First-principles data

With EAM (force field), we obtain for intermetallic CoPtPd2Ni4 (P4mm) a lowest optical phonon at the zone centre (negative if imaginary) of 103.5 cm⁻¹. Calculations on LaLuScAlO6 (R3) with PBEsol yield a hole mass (harmonic mean over directions) of 1.349 m_e. Calculations on NaMnAs (P4/nmm) (+4.5% shear strain between [110] and [001]) with PBE yield a net magnetic moment of 0.0 μB per atom. With vdW-DF-cx, we obtain for the tantalum vanadium oxide Ta3VO10 (Pm) ((001) in-plane biaxial strain of +3.6%) a theoretical band gap of 1.4 eV. Calculations on GaCuAsF (I2_12_12_1) with PBE yield a hole mass (harmonic mean over directions) of 0.467 m_e. Calculations on the hafnium titanium nitride HfTiN2 (P4/mmm) (+1.6% uniaxial deformation along [110]) with PET-OMat-S (machine-learned potential) yield an energy relative to the unstrained cell of 3.696 meV/atom and a uniaxial stress, positive in tension of 6.734 GPa. With PBEsol, we obtain for Al2PAs (P3m1) (remark: without LO-TO splitting) a highest zone-center phonon frequency of 412 cm⁻¹. When AlGaO3 (alloy, R-3c) is measured, the band gap is 6.45 eV (film, XPS energy-loss onset). With PBE, we obtain for monoclinic AlGaO3 (C2/m) (under +1.8% shear between [001] and [010]) a theoretical band gap of 3.2 eV.